Simulation summary

Calculations on Si4Sn (R3m) (-1.2% (0001) biaxial strain) with DFT-PBEsol yield a length of lattice vector a of 3.944 Å, a c-axis length of 49.47 Å, a D_calc of 3.454 g cm⁻³, an average nearest-neighbor distance of 2.385 Å, a shortest Sn–neighbor distance in the first coordination shell of 2.505 Å and a longest Sn–X distance (X = first-shell neighbor) of 2.588 Å.

Calculations on CoFeMn (P3m1) (+2.4% [11-20] uniaxial strain) with DFT-PBEsol (remark: doubtful) yield a length of lattice vector a of 2.421 Å, a c-axis length of 5.937 Å, a D_calc of 9.209 g cm⁻³, an average nearest-neighbor distance of 2.406 Å, a shortest Fe–neighbor distance in the first coordination shell of 2.398 Å and a longest Fe–X distance (X = first-shell neighbor) of 2.478 Å.

Calculations on wurtzite CdTe (P63mc) with DFT-PBEsol yield a length of lattice vector a of 4.592 Å, a c-axis length of 7.530 Å, a D_calc of 5.797 g cm⁻³, an average nearest-neighbor distance of 2.815 Å, a shortest Cd–neighbor distance in the first coordination shell of 2.815 Å and a longest Cd–X distance (X = first-shell neighbor) of 2.819 Å. Experiment gives it a = 4.57, c = 7.47 Å and a density of 5.9 g/cm³ (wurtzite, 300 K).

With DFT-r2SCAN, we obtain for Ge3Si5Sn2 (R3m) (+2.4% [0001] uniaxial strain) a length of lattice vector a of 4.042 Å, a c-axis length of 50.96 Å, a D_calc of 4.117 g cm⁻³, an average nearest-neighbor distance of 2.460 Å, a shortest Si–neighbor distance in the first coordination shell of 2.389 Å and a longest Si–X distance (X = first-shell neighbor) of 2.628 Å.

With DFT-PBE, we obtain for AsCo2Fe2Sb (F-43m) a length of lattice vector a of 11.26 Å.

Calculations on AlIn2PSb2 (Cm) (+0.8% (001) biaxial strain) with DFT-PBE yield a length of lattice vector a of 14.73 Å, a b of 4.440 Å, a c-axis length of 12.41 Å, a D_calc of 4.788 g cm⁻³, an average nearest-neighbor distance of 2.655 Å and a shortest P–neighbor distance in the first coordination shell of 2.443 Å.

With PBE+U, we obtain for Rb2MnSn2O6 (C2221) a length of lattice vector a of 7.010 Å, a b of 10.85 Å and a c-axis length of 11.85 Å.

Calculations on CsCl-type LiPb with DFT-PBE yield a length of lattice vector a of 3.564 Å, a D_calc of 7.852 g cm⁻³ and an average nearest-neighbor distance of 3.087 Å. Measurements on it find a = 3.529 Å (CsCl (B2) type, powder, X-ray diffraction).

With DFT-PBEsol, we obtain for PdRuCo8 (P2/m) (-1% biaxial strain in the (010) plane) a length of lattice vector a of 6.095 Å, a b of 2.548 Å, a c-axis length of 7.391 Å, a D_calc of 10.18 g cm⁻³, an average nearest-neighbor distance of 2.419 Å and a shortest Pd–neighbor distance in the first coordination shell of 2.509 Å.

With DFT-PBEsol, we obtain for I2KLiO8 (R-3m) (under 2.5 GPa) a length of lattice vector a of 5.628 Å, a c-axis length of 19.06 Å, a D_calc of 4.076 g cm⁻³, an average nearest-neighbor distance of 1.890 Å, a shortest Li–neighbor distance in the first coordination shell of 2.293 Å and a longest Li–X distance (X = first-shell neighbor) of 2.293 Å.

Calculations on Ag3O4P (P-43n) with DFT-r2SCAN yield a length of lattice vector a of 6.016 Å, a D_calc of 6.383 g cm⁻³ and an average nearest-neighbor distance of 1.859 Å. Measurements on it find a = 6.01 Å (H2_1, diffraction) and a density of 6.37 g/cm³ (cubic, 298 K).

With DFT-PBEsol, we obtain for GeSiTi2 (C2/m) (-1.2% (001) biaxial strain) a length of lattice vector a of 8.285 Å, a b of 3.584 Å, a c-axis length of 4.419 Å, a D_calc of 5.514 g cm⁻³, an average nearest-neighbor distance of 2.586 Å and a shortest Si–neighbor distance in the first coordination shell of 2.576 Å.

Calculations on Cl3CsSr (Cmcm) (+0.75% (100) biaxial strain) with DFT-PBEsol yield a length of lattice vector a of 4.281 Å, a b of 14.37 Å, a c-axis length of 10.86 Å, a D_calc of 3.252 g cm⁻³, an average nearest-neighbor distance of 2.979 Å and a shortest Cl–neighbor distance in the first coordination shell of 2.850 Å.

With DFT-PBE, we obtain for TiTaNbAl9 (Fmm2) a length of lattice vector a of 5.445 Å, a b of 8.617 Å, a c-axis length of 16.33 Å, a D_calc of 4.895 g cm⁻³ and an average nearest-neighbor distance of 2.712 Å.

Calculations on a sheet of PtSe2 with DFT-PBEsol yield a length of lattice vector a of 3.699 Å, an average nearest-neighbor distance of 2.500 Å, a thickness between the outermost atoms of 2.599 Å, a shortest Pt–neighbor distance in the first coordination shell of 2.500 Å and a longest Pt–X distance (X = first-shell neighbor) of 2.500 Å.

Calculations on HfAuGa (P-6m2) with DFT-PBE yield a length of lattice vector a of 4.481 Å, a c-axis length of 6.310 Å, a D_calc of 13.48 g cm⁻³ and an average nearest-neighbor distance of 2.724 Å.

With DFT-r2SCAN, we obtain for GeSi3Ti2 (C222) a length of lattice vector a of 4.840 Å, a b of 8.589 Å, a c-axis length of 8.340 Å, a D_calc of 4.840 g cm⁻³, an average nearest-neighbor distance of 2.553 Å and a shortest Ti–neighbor distance in the first coordination shell of 2.560 Å.

With DFT-PBEsol, we obtain for a sheet of HfSSe a length of lattice vector a of 3.666 Å, an average nearest-neighbor distance of 2.577 Å, a thickness between the outermost atoms of 3.013 Å, a shortest Hf–neighbor distance in the first coordination shell of 2.533 Å and a longest Hf–X distance (X = first-shell neighbor) of 2.666 Å.

Calculations on Ba2Cr3LuO8 (P4/mmm) with PBE+U yield a length of lattice vector a of 3.945 Å and a c-axis length of 11.72 Å.

Calculations on a sheet of Br4LaNd with DFT-PBEsol yield a length of lattice vector a of 3.646 Å, a b of 7.337 Å, an average nearest-neighbor distance of 3.101 Å and a thickness between the outermost atoms of 3.425 Å.

With rev-vdW-DF2, we obtain for MoSe5Te3W3 (P3m1) (-0.5% (0001) biaxial strain) a length of lattice vector a of 3.376 Å, a c-axis length of 27.03 Å, a D_calc of 8.869 g cm⁻³, an average nearest-neighbor distance of 2.610 Å, a shortest Te–neighbor distance in the first coordination shell of 2.720 Å and a longest Te–X distance (X = first-shell neighbor) of 2.728 Å.

Calculations on CN3Ti4 (R-3m) with DFT-PBEsol yield a length of lattice vector a of 2.988 Å, a c-axis length of 29.34 Å, a D_calc of 5.391 g cm⁻³, an average nearest-neighbor distance of 2.108 Å, a shortest N–neighbor distance in the first coordination shell of 2.103 Å and a longest N–X distance (X = first-shell neighbor) of 2.134 Å.

Calculations on Al3B2N6Y (Cm) with DFT-PBEsol yield a length of lattice vector a of 12.12 Å, a b of 2.820 Å, a c-axis length of 7.891 Å, a D_calc of 3.602 g cm⁻³, an average nearest-neighbor distance of 1.693 Å and an angle between the a and c axes of the conventional cell of 109.6 deg.

With DFT-PBE, we obtain for CSi4Sn (Cm) (-1.5% (010) biaxial strain) a length of lattice vector a of 10.16 Å, a b of 3.750 Å, a c-axis length of 12.33 Å, a D_calc of 3.435 g cm⁻³, an average nearest-neighbor distance of 2.127 Å and a shortest Si–neighbor distance in the first coordination shell of 1.863 Å.

With DFT-PBEsol, we obtain for PdNiGe2 (Pmn21) (-3.6% biaxial strain in the (001) plane) a length of lattice vector a of 3.392 Å, a b of 5.337 Å, a c-axis length of 6.267 Å, a D_calc of 9.086 g cm⁻³, an average nearest-neighbor distance of 2.395 Å and a shortest Ge–neighbor distance in the first coordination shell of 2.379 Å.

With PBE+U, we obtain for Cs4Fe3HgF12 (R-3m) a length of lattice vector a of 6.627 Å and a c-axis length of 31.95 Å.

Calculations on V9Ga10Al2 (C2/m) with DFT-PBE yield a length of lattice vector a of 10.34 Å, a b of 8.034 Å, a c-axis length of 8.098 Å and an angle between the a and c axes of the conventional cell of 103.8 deg.

With DFT-PBEsol, we obtain for B2FeNi (Pmc21) a length of lattice vector a of 3.039 Å, a b of 3.902 Å, a c-axis length of 5.179 Å, a D_calc of 7.363 g cm⁻³, an average nearest-neighbor distance of 1.950 Å and a shortest B–neighbor distance in the first coordination shell of 1.835 Å.

Calculations on Si4TiV (P2/c) (+1% [100] uniaxial strain) with DFT-r2SCAN yield a length of lattice vector a of 5.901 Å, a b of 4.658 Å, a c-axis length of 5.801 Å, a D_calc of 4.401 g cm⁻³, an average nearest-neighbor distance of 2.479 Å and a shortest Ti–neighbor distance in the first coordination shell of 2.539 Å.

Calculations on Br2CrGaS2 (Pmm2) with rev-vdW-DF2 yield a length of lattice vector a of 3.551 Å, a b of 4.819 Å, a c-axis length of 7.965 Å, a D_calc of 4.212 g cm⁻³ and an average nearest-neighbor distance of 2.453 Å.

Calculations on MoCo2Al (Fm-3m) with DFT (LDA) yield a length of lattice vector a of 5.763 Å, a D_calc of 8.358 g cm⁻³, an average nearest-neighbor distance of 2.495 Å, a shortest Al–neighbor distance in the first coordination shell of 2.495 Å and a longest Al–X distance (X = first-shell neighbor) of 2.495 Å.

Calculations on Br2Cs3I3Rb2 (I4/mmm) (+1.6% [001] uniaxial strain) with DFT-PBEsol yield a length of lattice vector a of 5.185 Å, a c-axis length of 37.30 Å, a D_calc of 3.676 g cm⁻³, an average nearest-neighbor distance of 3.622 Å, a shortest Rb–neighbor distance in the first coordination shell of 3.566 Å and a longest Rb–X distance (X = first-shell neighbor) of 3.864 Å.